We ran DFT (PBEsol) on BN (space group F-43m) (-4.5% biaxial strain in the (001) plane) and found that its cell volume per atom is 5.5 A^3/atom. In the lab, unstrained BN (F-43m) shows a volume of 5.91 Å³/atom (diffraction).

We ran PET-OMAD-S (machine-learned potential) on layered LiNbO₂ and found that its cell volume per atom is 9.4 A^3/atom. When it is measured, the volume is 9.66 Å³/atom (diffraction).

We ran r2SCAN meta-GGA on N2 Ta1 Ti1 (space group P-6m2) and found that its cell volume per atom is 10.1 A^3/atom.

We ran DFT (PBE) on stishovite (SiO₂) (at 2.5 GPa) and found that its cell volume per atom is 7.9 A^3/atom. Experimentally, SiO2 (P42/mnm) at ambient pressure has a volume of 7.77 Å³/atom (diffraction).

We ran r2SCAN meta-GGA on 4H hexagonal Ag (-1.5% isotropic strain within the (0001) plane) and found that its cell volume per atom is 17.0 A^3/atom. Experimentally, unstrained Ag (P63/mmc) has a volume of 18.04 Å³/atom (diffraction).

We ran r2SCAN meta-GGA on C1 Hf1 Si1 Zr1 (space group P4/mmm) and found that its cell volume per atom is 16.1 A^3/atom.

We ran PBE+D3 on rocksalt KBr and found that its cell volume per atom is 36.7 A^3/atom. In the lab, it shows a volume of 35.94 Å³/atom (diffraction).

When C15 CaIr₂ (space group Fd-3m) is calculated with optB86b-vdW, the cell volume per atom is 17.8 A^3/atom.

When CsCl-type NiAl is calculated with vdW-DF-C09, the cell volume per atom is 11.9 A^3/atom. In experiments on it, the volume is 11.96 Å³/atom (diffraction).

We ran DFT (PBE) on ordered Ta₀.₅Nb₀.₅ (space group Pm-3m) and found that its cell volume per atom is 18.2 A^3/atom.

When C1 Ta1 Ti1 (space group R3m) is calculated with PET-OMat-S (machine-learned potential), the cell volume per atom is 13.6 A^3/atom.

We ran DFT (PBEsol) on alpha-Ta and found that its cell volume per atom is 17.7 A^3/atom. Experiment gives Ta (Im-3m) a volume of 18.01 Å³/atom (diffraction).